Computed values

SnPtS<sub>2</sub>Te<sub>2</sub> (P2/m), -1.2% (001) biaxial strain / SCAN / calculated energy gap: 0.00 eV
Ca<sub>2</sub>NiN<sub>2</sub> (C2/m), under uniaxial strain of -1% in the [010] direction / r2SCAN+rVV10 / cell volume per atom: 14.8 Å3/atom; vs observed: unstrained Ca2NiN2 (I4/mmm): volume 15.56 Å³/atom (297 K, diffraction)
Nb<sub>16</sub>AgAu (C2/m) / DFT-PBEsol / lowest ω<sub>opt</sub>(Γ) (< 0 if imaginary): 58.86 cm-1
SnSSe (P6<sub>3</sub>mc), +2% (0001) biaxial strain / rev-vdW-DF2 / strain energy: 7.260 meV/atom / mean in-plane stress (negative in compression): 2.307 GPa